First-principles data

Crystal	Symmetry	System	Method	Remark	Result	experiment
Si$_{2}$GeO$_{6}$	C2	-	PBE	-	volume 14 Å³/atom	-
Sc$_{2}$TiSiO$_{7}$ (010)	Cm	4.4 Å slab	PBEsol	doubtful: it includes the strain energy of another functional's geometry	surface energy 1.5 J/m2	-
CdPb2Hg3S3Se3	P31m	-	PET-OMat-S (machine-learned potential)	-	volume 32 Å³/atom	-
chalcopyrite CuInSe$_{2}$ (110)	-	6.2 Å slab	AM05	-	ionization potential 5.1 eV	CuInSe2 (I-42d): ionisation energy = 5.65 eV (single crystal, (011) face, photoelectron spectroscopy)
ordered Ba$_{0.5}$Sr$_{0.5}$Hf$_{0.5}$Ti$_{0.5}$O$_{3}$	P4/nmm	-	PBEsol	-	volume 13 Å³/atom	-
MnP-type NiSi	Pnma	(001) surface, 5.6 Å film	PET-OMAD-S (machine-learned potential)	-	surface energy 1.9 J/m2	-
TaNbCN (010)	Cm	7.5 Å slab	LDA	doubtful: it includes the strain energy of another functional's geometry	surface energy 3.3 J/m2	-
wurtzite MgTe	P63mc	neutral Mg vacancy, 36-atom cell	r2SCAN	-	net spin moment of the cell 2 μB; largest spin moment on one atom 0.230 μB	-